Compound & Symmetry & System & Theory & Average volume per atom [A^3/atom] & lab value \\
\hline
Si$_{3}$Ru$_{2}$C$_{2}$N$_{3}$ & R3m & at 16 GPa & PBEsol & 8.4 & - \\
Cu$_{2}$MnSiS$_{3}$Se & Cm & at 7.5 GPa & optPBE-vdW & 18.1 & - \\
O & P4$_{2}$/mnm & - & PET-OMat-S+D3(BJ) (machine-learned potential) & 19.5 & - \\
Mo$_{2}$Al$_{2}$C & P6$_{3}$/mmc & - & r2SCAN & 14.5 & - \\
Zr$_{2}$IrNiGe$_{4}$ & Pm & - & PBEsol & 16.8 & - \\
zinc-blende GaN & - & +1.6% axial strain in the [110] direction & CAM-B3LYP & 11.5 & unstrained GaN (P63mc): volume 11.52 Å³/atom (diffraction) \\
L21 FeCo$_{2}$Ga & - & at 1.5 GPa & r2SCAN & 11.3 & FeCo2Ga (Fm-3m) at ambient pressure: volume 11.80 Å³/atom (diffraction) \\
Sn$_{5}$CdSe$_{6}$ & C2/m & - & PBEsol & 25.7 & - \\
MoB & I41/amd & -1.5% uniaxial strain along [001] & r2SCAN & 10.2 & unstrained MoB (I41/amd): volume 10.23 Å³/atom (diffraction) \\
Pb$_{4}$GeS$_{2}$Se$_{3}$ & R-3m & - & r2SCAN+rVV10 & 26.4 & - \\
C$_{14}$H$_{20}$CuF$_{12}$N$_{2}$O$_{2}$ & P2/c & - & SevenNet-l3i5+D3(BJ) (machine-learned potential) & 9.6 & volume 10.31 Å³/atom (295 K, diffraction) \\
HgZnSSe & R3m & ε$_{biax}$ = +1.5% in the (0001) plane & PBEsol & 24.2 & - \\
Cu$_{2}$Tl$_{2}$SiGeSe$_{8}$ & C2 & - & PBEsol & 25.3 & - \\
Sc$_{4}$CPb$_{2}$ & I4/mmm & - & PBEsol & 21.0 & - \\
NaAlW$_{2}$O$_{8}$ & P-3m1 & - & PBEsol & 14.1 & - \\
naphthalene (C$_{10}$H$_{8}$) & - & - & rVV10 & 9.2 & volume 9.50 Å³/atom (80 K, diffraction) \\